1. potassium ferrite (KFeO2) (Pbca): B3LYP calculated energy band gap 4.65 eV
2. sodium ditungstate (Na2W2O7) (Cmce): PBE0 (remark: of the electrons alone, at long wavelengths) refractive index n 1.71, optical birefringence 0.162
3. Ti3O5(OH)2 (C2/m): DFT-r2SCAN mean atomic volume 11.9 Å3/atom; vs measured: volume = 11.31 Å³/atom (300 K, diffraction)
4. B1 strontium sulfide: rVV10 TO(Γ) frequency 183 1/cm; vs measured: zone-centre TO phonon = 185 cm⁻¹
5. MnNa2Ge2Se6 (I4/mcm): BEEF-vdW (remark: in its own antiferromagnetic order) magnetization M 0.00 μB/atom
6. crocoite (lead chromate): DFT (LDA) elastic stiffness c33 95.0 GPa, elastic stiffness c44 29.0 GPa, elastic stiffness c66 18.6 GPa
7. Sn2ZnK2Se6 (P4/ncc): B3LYP E_form -0.85 eV/atom
8. L21 SnMnCo2: DFT-PBEsol magnetization M 1.25 μB/atom; vs measured: saturation moment per atom = 1.27 μB (saturation magnetisation)